Computed values

With DFT-PBEsol, we obtain for Zr2Zn2GaAl (P-6m2) an E<sub>f</sub> of -0.5 eV atom⁻¹.

With BLYP, we obtain for AgSbO<sub>2</sub> (Pnma) an effective mass of electrons of 0.86 m₀.

Calculations on Pd9Ag2Au (P-3m1) with r2SCAN+SOC yield a cell volume per atom of 15 Å³ per atom.

Calculations on zirconium disilicide (P6<sub>4</sub>22) (in the TaSi<sub>2</sub> lattice) with DFT-PBEsol yield a 300 K lattice-scattering resistivity in the basal plane of 19.43 micro-ohm cm, a phonon-limited electrical resistivity ρ<sub>c</sub> at 300 K of 31.85 micro-ohm cm, an EPC constant λ of 0.527 and an electron mean free path at 300 K of 6.344 nm. Measurements on unstrained ZrSi2 (Cmcm) find a resistivity of 35 μΩ cm (295 K). Measurements on unstrained ZrSi2 (phase not stated) find a resistivity of 35 μΩ cm (single crystal, high-purity bulk).

With MS-B86bl, we obtain for Zr2RuVN4 (P3m1) a cell volume per atom of 11 Å³ per atom.

Calculations on LaOsSi<sub>3</sub> (Fmm2) with DFT-PBEsol yield a density of states within about 0.4 eV of the Fermi energy of 0.361 states/eV per atom and a highest Gamma-point phonon wavenumber of the calculated cell of 431.4 cm^-1.

With DFT-r2SCAN, we obtain for VCuAl<sub>2</sub> (P4/mmm) (in the VPtAl<sub>2</sub> lattice) a 300 K lattice-scattering resistivity in the basal plane of 11.70 micro-ohm cm, a phonon-limited electrical resistivity ρ<sub>c</sub> at 300 K of 10.32 micro-ohm cm, an EPC constant λ of 0.133 and an electron mean free path at 300 K of 17.18 nm.

Calculations on MgZn4S4Se (R3m) with DFT-PBEsol (remark: doubtful) yield a lattice thermal conductivity in the c direction at 300 K of 8.589 W m⁻¹ K⁻¹.

Calculations on GaAlP<sub>2</sub> (R3m) (-0.75% (0001) biaxial strain) with PET-OMAD-S (machine-learned potential) yield a wavenumber of the lowest-lying optical phonon at the Brillouin zone centre (negative if imaginary) of 84.31 cm^-1.

Calculations on Nb<sub>5</sub>VMo<sub>2</sub> (C2) (-3% uniaxial deformation along [100]) with rVV10 yield a density of states within about 0.2 eV of the Fermi energy of 0.978 states/eV per atom.

Calculations on In2Ga3N5 (Imm2) with DFT-PBEsol yield a G<sub>Hill</sub> of 79.01 GPa, a Hill-averaged Young's modulus of 203.8 GPa, a Voigt-Reuss-Hill Poisson ratio ν<sub>VRH</sub> of 0.290, an estimated Vickers hardness (empirical correlation) of 11.93 GPa and a longitudinal acoustic velocity (polycrystalline average) of 6.382 km/s.

With DFT-r2SCAN, we obtain for GaIn<sub>4</sub>As<sub>3</sub>P<sub>2</sub> (R3m) (at 2 GPa) (remark: without LO-TO splitting) a top zone-centre optical mode of 342 cm^-1.